Simulation summary

According to GGA-PBEsol, a cobalt atom occupying a gallium lattice site in GaAlO3 in R32 (12.5% Co doping) has a lattice parameter along the a axis of 4.878 Å, a c-axis length of 13.20 Å, an average bond length at the dopant site (6 nearest neighbors) of 1.934 Å and a change in average atomic volume of -0.921 %.

According to r²SCAN, a neutral silicon vacancy (site 6 of 7) in W3MoGeSi7 in Pm (24-atom supercell) has a mean radial shift ⟨Δr⟩ of the defect's first neighbours (negative if inward) of -0.018 Å and a largest displacement of a host atom of 0.112 Å.

At the rev-vdW-DF2 level, a neutral Sn-on-S antisite (next to 3 Sn) in HfSn3S8 in R-3m (24-atom cell) shows a calculated HOMO-LUMO gap of 0.000 eV.

According to HSE06@PBE, a neutral oxygen vacancy (next to 1 Al, 2 Ga and 1 Mg) in MgGaAlO4 in Imma (28-atom supercell) has a calculated maximum gap around the Fermi energy of 2.975 eV and a calculated HOMO-LUMO gap of 2.975 eV.

At the GGA-PBEsol level, double perovskite LiLa2TaO6 shows a calculated minimum direct band gap of 3.955 eV.

At the GGA-PBEsol level, the (001) surface plane of reidite (ZrSiO4) (13.1 Å thin film) shows a γ_surf of 1.09 J m⁻².

According to HSE06@PBE, the ZnSiN2 (11-20) surface in P3m1 (7.6 Å thin film) has a calculated minimum direct band gap of 2.514 eV.

At the rev-vdW-DF2 level, alpha-MoCl3 shows a lattice parameter along the a axis of 6.089 Å, a lattice parameter b of 9.620 Å, a c-axis length of 6.306 Å, a ρ_calc of 3.802 g/cm^3, a mean nearest-neighbor separation of 2.401 Å and a lattice angle β of the conventional cell of 106.9 degrees. As measured, it has a = 6.112, b = 9.782, c = 6.315 Å (300 K, powder X-ray diffraction, on the paper's own axes) and a density of 3.74 g/cm³ (α).

At the vdW-DF level, a neutral germanium vacancy in GeSb2S2Te2 in R3m (28-atom supercell) shows a calculated HOMO-LUMO gap of 0.000 eV.

At the PET-OMat-S (machine-learned potential) level, PdAgCuIn in P3m1 shows a c44 of 37.30 GPa, a polycrystalline Poisson's ratio ν (Hill average) of 0.379, a longitudinal wave velocity of the polycrystalline aggregate of 3.608 km/s, a transverse acoustic velocity vT in polycrystalline form of 1.591 km/s and a θD^el of 207.0 K.

According to GGA-PBEsol, the (101) surface of LaRu2P2 in I4/mmm (3.8 Å film) has a work function of 4.48 eV.

At the GGA-PBE level, the TiSi2 (010) surface in Immm (11.9 Å thin film) shows a work function of 4.35 eV. Experimentally, TiSi2 (Fddd) has a work function of 3.95 eV.

According to r²SCAN, the PbSnS2 (010) surface in Amm2 (10.3 Å thin film) has a CBM depth below vacuum of 3.80 eV.

According to GGA-PBE, a neutral cesium vacancy (site 2 of 2) in Cs2Rb2Cl3Br in Pmm2 (+0.8% biaxial strain in the (100) plane ({110} in the parent tetragonal cell), 32-atom supercell) has a net spin magnetization integrated over the cell of 0.940 Bohr magnetons and a largest atomic spin magnetic moment of 0.120 Bohr magnetons.

According to GGA-PBEsol, CSi7 in Amm2 has a lattice parameter along the a axis of 3.631 Å, a lattice parameter b of 7.359 Å and a c-axis length of 10.36 Å.

According to GGA-PBE, the Ta3B2 (100) surface in P4/mbm (9.3 Å thin film) has a γ_surf of 3.32 J m⁻².

At the GGA-PBEsol level, N substituting for O (site 6 of 6) in W3MoO12 in P4 (1 in 24) shows a largest atomic spin magnetic moment of 0.402 Bohr magnetons.

At the GGA-PBEsol level, a neutral lanthanum vacancy (site 2 of 2) in La3Al11 in C2/m (La-rich case, periodic cell with 28 atoms) shows an E_f of 3.45 eV.

According to GGA-PBEsol, Ru2Cu3Al5 in C2/m has a V/N of 13.0 Å3/atom.

According to rVV10, a (110) film of ScS (about 9 Å thick) has a work function of 3.37 eV.

At the PBE+D3(BJ) level, PbCdTe2 in R3m shows a hole effective mass mh* harmonically averaged over directions of 0.342 m_0, a GH of 5.68 GPa, a modulus of elasticity (Hill average) of 15.38 GPa, a c11 of 36.05 GPa and a c12 of 13.52 GPa.

According to GGA-PBE, the Si3C2Ge (100) surface in I-4m2 (6.5 Å thin film) (remark: doubtful: it includes the strain energy of another functional's geometry) has a γ_surf of 1.19 J m⁻².

At the GGA-PBEsol level, a neutral tin vacancy in Cu6SnGe in Pmm2 (32-atom supercell) shows a mean radial shift ⟨Δr⟩ of the defect's first neighbours (negative if inward) of -0.096 Å and a largest displacement of a host atom of 0.161 Å.

According to GGA-PBEsol, Hf4CN3 in R-3m has an electronic DOS in a window of about ±0.4 eV centered on the Fermi energy of 0.241 states/eV per atom.

At the r²SCANh level, a phosphorus atom occupying a sulfur lattice site (site 2 of 2) in Cd8S4Te3Se in P3m1 (25% P doping) (remark: doubtful) shows a net spin magnetization integrated over the cell of 0.500 Bohr magnetons and a largest atomic spin magnetic moment of 0.082 Bohr magnetons.

According to HSE06@PBE, the Ga3AlN4 (11-20) surface in P3m1 (4.8 Å thin film) has a calculated band gap of 2.52 eV. In the lab, Ga3AlN4 (alloy, P63mc) shows a band gap of 3.95 eV (film, 106 nm, 300 K, spectroscopic ellipsometry).

At the GGA-PBEsol level, a neutral silicon antisite on the germanium site (site 1 of 3) in SiGe3N4O2 in P1 (30-atom supercell) shows a mean radial shift ⟨Δr⟩ of the defect's first neighbours (negative if inward) of -0.104 Å and a largest displacement of a host atom of 0.188 Å.

At the r²SCAN level, the (110) surface of Co in Fm-3m (5.0 Å film) shows a work function of 4.50 eV. Experiment gives Co (fcc, Fm-3m) a work function of 5 eV.

At the PET-MAD-S 1.6 (machine-learned potential) level, a titanium atom occupying a niobium lattice site in Ta2NbIr in Fm-3m (1/8 substitution) shows an energy of substitution of 0.31 eV.

According to GGA-PBEsol, Nb4CN4 in I4/m has a ρ_calc of 7.177 g/cm^3, a mean nearest-neighbor separation of 2.100 Å, a lattice parameter along the a axis of 6.945 Å, a c-axis length of 4.218 Å, an average distance from N to its 4 nearest neighbors of 2.151 Å and an average distance from C to its 4 nearest neighbors of 2.085 Å.

At the r²SCAN+D3(BJ) level, an ultrathin sheet of ZrSSe in P3m1 (1 ML) (remark: doubtful) shows a CBM depth below vacuum of 5.09 eV.

According to LDA, HfZrWN3 in Imm2 (remark: doubtful: it includes the strain energy of another functional's geometry) has a ΔEf of -1.76 eV/atom.